Task: estimate the DFT (PBE) result for a thin film exposing the (010) face of Al₂Ti (t ≈ 12 Å, outermost Al atoms replaced with Ir).
Answer: mean nearest-neighbor separation 2.686 Å, height difference Δz between the highest and lowest atoms 10.26 Å and separation between a replacement atom and the closest atom in the rest of the thin film 2.577 Å

Q: What does DFT (PBE) give for the neutral point defect Ga_B in ordered Ga₁.₅Al₀.₅BP₃ (Cm) (cell size N_atoms = 36)?
A: The average outward movement of the atoms coordinating the defect site is 0.275 Å and the largest displacement of a host atom is 0.295 Å.

Q: What does GFN1-xTB (tight binding) give for Al5GaNP2As3 (Cm)?
A: The mixing enthalpy with respect to Cm Ga₆NP₂As₃ and Cm Al₆NP₂As₃ is -9.665 meV per atom.

Task: estimate the optB88-vdW result for a BInP₂(112̄0) slab (R3m) (7.3 Å slab).
Answer: electron affinity (EA) 4.5 eV

Q: What does WC give for Ga₂H₂Sr (P3̄m1)?
A: The D(E) averaged from about 0.2 eV below to about 0.2 eV above EF is 0.048 states/eV per atom.

Q: What does DFT (PBEsol) give for CoNiAs2 (P-3m1)?
A: The V/N is 14 Å^3/atom.

Task: estimate the DFT (PBEsol) result for Fe5Co2 (Fmmm) (remark: doubtful: it includes the strain energy of another functional's geometry).
Answer: heat of formation 0.0 eV atom⁻¹

Q: What does DFT (PBE) give for a scheelite-type silver perrhenate(001) slab (5.8 Å slab)?
A: The mean nearest-neighbor separation is 1.867 Å, the film thickness t from the outermost nuclear positions is 5.098 Å and the shortest interatomic distance is 1.726 Å.

Task: estimate the r2SCAN meta-GGA result for Mn substituting for Cu in delafossite CuAlO2 (R-3m) (1 in 7).
Answer: substitution energy -0.2 eV

Task: estimate the rev-vdW-DF2 result for MoSSe (P6̄m2) (at a (0001) biaxial strain of +2%).
Answer: length of lattice vector a 3.275 Å and cell parameter along the c axis 12.60 Å

Q: What does HSEsol give for the point defect Hf_Ta in NbO₅Ta (Pm) (on 1 of 4 sublattice sites) (remark: doubtful)?
A: The total spin moment per cell is 0.000 Bohr magnetons and the largest single-site spin moment (m_max) is 0.000 Bohr magnetons.

Task: estimate the RPBE result for the (110) surface of gamma-CuBr (F-43m) (4.0 Å film).
Answer: electron affinity (EA) 2.5 eV

Q: What does PBE+D3(BJ) give for a 2D sheet of CuO₂Sn (P4mm) (layer count 3) (remark: doubtful)?
A: The vacuum work function is 5.1 eV.

Task: estimate the DFT (PBEsol) result for Hg₃MgO₃S (P3m1).
Answer: V/N 18 Å^3/atom

Task: estimate the HSE06@PBE result for Ga2BP3 (Pm).
Answer: calculated E_gap 1.5 eV

Task: estimate the PBE+D3(BJ) result for Zn3CdHg2S6 (P1) (remark: doubtful: it includes the strain energy of another functional's geometry).
Answer: heat of formation -0.6 eV atom⁻¹

Task: estimate the DFT (PBE) result for the (11-20) surface of B2AsSb (R3m) (3.5 Å film).
Answer: calculated Eg (direct) 1.412 eV

As measured, Fe (Im-3m) has a bulk modulus of 164 GPa (alpha (bcc), powder, 298 K, X-ray diffraction in diamond anvil cell).
Task: estimate the DFT (PBEsol) result for alpha-iron.
Answer: bulk elastic modulus 222 GPa

Task: estimate the PBE0@PBE result for ordered Mg₀.₂₅Cd₀.₇₅S (P2₁/m).
Answer: calculated max. energy gap near EF 2.203 eV and calculated E_gap (HOMO-LUMO) 2.203 eV

Q: What does PBEsol+D3(BJ) give for RbAuI3 (C2/m) (remark: doubtful: it includes the strain energy of another functional's geometry)?
A: The heat of formation is -1.0 eV atom⁻¹.

Task: estimate the DFT (PBE) result for an ordered CoGe₀.₅Si₀.₅(100) slab (P2₁) (9.1 Å slab).
Answer: mean nearest-neighbor separation 2.339 Å, film thickness t from the outermost nuclear positions 7.787 Å and shortest interatomic distance 2.286 Å

Q: What does DFT-LDA give for Bi₃SbTe₆ (Pm) (remark: doubtful: the gap is so narrow that the bands may be inverted)?
A: The directionally averaged hole effective mass (harmonic mean) is 0.119 m₀.

Experiment gives bulk PbTe (rocksalt, Fm-3m) a smallest direct gap of 0.32 eV (300 K).
Q: What does HSEsol give for a rocksalt lead telluride(001) slab (16.1 Å slab)?
A: The calculated Eg (direct) is 1.142 eV.

Q: What does PET-OMat-S (machine-learned potential) give for In3As2Sb (Cm)?
A: The V/N is 32 Å^3/atom.

Task: estimate the DFT (PBEsol) result for the (100) surface of Mn2NiSi (I-4m2) (5.4 Å film).
Answer: D(E) averaged from about 0.2 eV below to about 0.2 eV above EF 0.982 states/eV per atom, spin polarisation near the Fermi level -16.08 % and largest single-site spin moment (m_max) 3.507 Bohr magnetons

Q: What does DFT (PBE) give for the neutral point defect Cd_In in AlCdInO₄ (Imma) (cell size N_atoms = 28)?
A: The average outward movement of the atoms coordinating the defect site is 0.071 Å and the largest displacement of a host atom is 0.086 Å.

Task: estimate the DFT (PBE) result for the point defect Ag_Si (site 2 of 2) in ordered Ge₀.₂₅Si₀.₇₅O₂ (Cmmm) (on 1 of 6 sublattice sites).
Answer: length of lattice vector a 6.156 Å, lattice parameter b 6.292 Å, cell parameter along the c axis 5.563 Å, average distance from the dopant site to its 6 nearest neighbors 2.012 Å and lattice volume change on a per-atom basis 7.001 %

Task: estimate the r2SCAN meta-GGA result for the neutral point defect V_Te (site 1 of 4) in ordered MoS₀.₅Se₀.₅Te (Cm) (24-atom supercell, referenced to the pure elements) (remark: doubtful: it includes the strain energy of another functional's geometry).
Answer: defect formation enthalpy ΔHf 2.7 eV

Q: What does DFT (PBE) give for an InP₂Tl(112̄0) slab (R3m) (10.7 Å slab)?
A: The surface energy σ is 0.5 J/m².

Task: estimate the DFT-LDA result for Ga6Al12P3Si2As13 (P3) (far pair) (remark: doubtful: the moment doesn't fit the electron count, so bands are partly filled on this k-mesh).
Answer: total spin moment per cell 0.693 Bohr magnetons and largest single-site spin moment (m_max) 0.038 Bohr magnetons

Q: What does MEAM (force field) give for a CoPd(112̄0) slab (R3̄m) (5.4 Å slab)?
A: The surface energy σ is 2.0 J/m².

Task: estimate the DFT (PBE) result for the (11-20) surface of SnGeSeTe (R3m) (14.9 Å film) (remark: doubtful: the k-points may have missed a band edge, or a crossing of bands).
Answer: ionization potential (IP) 4.7 eV